Q: What does r2SCAN+rVV10 give for MgHg3S4 in I-42m?
A: The net magnetic moment is 0.00 μB/atom.

Task: estimate the r²SCAN result for Ba2VO4 in P21/c.
Answer: shear modulus 33 GPa and Young's modulus 85 GPa

Task: estimate the r²SCAN result for a neutral N vacancy in TiV3N4 in Pm-3m (N-rich).
Answer: formation energy 2.00 eV

Task: estimate the r2SCAN+rVV10 result for Sr4Zr3TiO12 in P-1.
Answer: formation energy -3.62 eV/atom

Task: estimate the r2SCANh result for NaAg7Ga8O16 in C2/m.
Answer: formation energy -1.48 eV/atom

Task: estimate the HSE06, as a correction to r2SCAN result for a Dy3BiO3(3 1 -2) slab in C2/m (remark: 4f levels left out).
Answer: electron affinity by HSE06 2.70 eV and ionisation energy by HSE06 at the most stable face 3.38 eV

Q: What does r²SCAN give for Sr16V12O39 in P1?
A: The volume is 12.4 Å³/atom.

Q: What does HSE06 give for ZnSb2O6 in P42/mnm?
A: The least vertical distance from the electrons' band to the next, near its edge, in HSE06, up to 5 eV is 2.48 eV.

Task: estimate the r2SCAN+U result for FeAs3O9 in Cc.
Answer: net magnetic moment 0.00 μB/atom

Task: estimate the PBEsol result for LiPt3B in P-62m.
Answer: formation energy -0.51 eV/atom

Task: estimate the r2SCAN+U result for LiNi2O4 in Imma.
Answer: formation energy -1.23 eV/atom

Task: estimate the r²SCAN result for Y2C3 in I-43d.
Answer: formation energy -0.39 eV/atom

Task: estimate the r²SCAN result for a WMn2B4(1 1 2) slab in Immm.
Answer: surface energy 1.89 J/m2

Task: estimate the HSE06 result for Zr2GaN in P6_3/mmc.
Answer: density 6.91 g/cm³ and energy above competing phases 40 meV/atom

Task: estimate the optB86b-vdW result for Ta2MoS6 in Cm.
Answer: volume 18.7 Å³/atom

Task: estimate the r2SCAN+rVV10 result for La2NiGa10 in I4/mmm.
Answer: share of the positive part of the expansion at 300 K that modes with a negative Grüneisen parameter cancel, by r2SCAN 0.00 %

Task: estimate the r²SCAN result for Zr2Ni2Si3 in Cmcm.
Answer: volume 14.7 Å³/atom

Task: estimate the r²SCAN result for a Ba2PbB6O12(01-15) slab in R-3.
Answer: surface energy 0.28 J/m2

Q: What does r²SCAN give for W15MnB16 in C2?
A: The largest atomic moment is 2.88 μB, the magnetisation is 0.00 T, the size of the spin polarisation at Fermi level is 0.00 % and the lead of parallel spins over the best other order is -6 meV per magnetic atom.

Task: estimate the HSE06 result for SrLaCl5 in C2/c.
Answer: calculated band gap 5.59 eV

Task: estimate the r2SCAN+rVV10 result for Cd3ZnS4 in P-43m.
Answer: formation energy -0.82 eV/atom

Task: estimate the the study of doping limits (r2SCAN, against HSE06's band edges) result for TiSn4O10 in P-1.
Answer: n-type doping limit below the conduction-band bottom -0.74 eV, p-type doping limit above the valence-band top 1.04 eV and lower doping limit -0.74 eV

Q: What does DD-r2SCANH with spin-orbit coupling give for wolframite InTaO4 in P2/c?
A: The calculated band gap is 6.24 eV.

Task: estimate the HSE06 result for Bi2Sn2Te5 in P-3m1.
Answer: calculated least direct gap 0.56 eV

Task: estimate the r2SCAN+rVV10 result for a TiMoTc(1 3 1) slab in Cmcm.
Answer: work function 4.62 eV

In experiments on MgZnO2 (alloy, P63mc), the band gap is 4.5 eV (film).
Task: estimate the HSE06 result for MgZnO2 in Pna21.
Answer: calculated band gap 3.87 eV

Q: What does r2SCAN, harmonic give for TaZn3 in Pm-3m?
A: The lowest optical phonon at Γ (negative if imaginary) by r2SCAN is 141 cm⁻¹, the highest phonon at Γ without the LO shift by r2SCAN is 224 cm⁻¹, the lowest phonon among the waves that double the cell (negative if imaginary) by r2SCAN is 85 cm⁻¹, the most imaginary phonon (negative, or 0 if there is none) by r2SCAN is 0 cm⁻¹, the top of the phonon spectrum by r2SCAN is 236 cm⁻¹ and the mean phonon frequency by r2SCAN is 156 cm⁻¹.

Task: estimate the r²SCAN result for Tb2CoAl4Ge2 in I4/mmm.
Answer: shear modulus 74 GPa and Young's modulus 178 GPa

Q: What does r²SCAN give for a Zr2Ni3Si(10-13) slab in P6_3/mmc (no spin)?
A: The surface energy is 2.17 J/m2.

Task: estimate the r²SCAN result for Sr2GaPbN in P2_1/m.
Answer: bulk modulus 44 GPa

Q: What does r²SCAN give for KNdGeS4 in P21?
A: The formation energy is -1.47 eV/atom.

Q: What does r²SCAN give for a MnP-type NiSi(0 1 1) slab (remark: on (011), next to Si)?
A: The barrier to splitting adsorbed NH3 in r2SCAN is 0.77 eV, the transition-state energy for splitting NH3 in r2SCAN is -0.151 eV and the energy of NH3's fragments side by side in r2SCAN is -1.69 eV.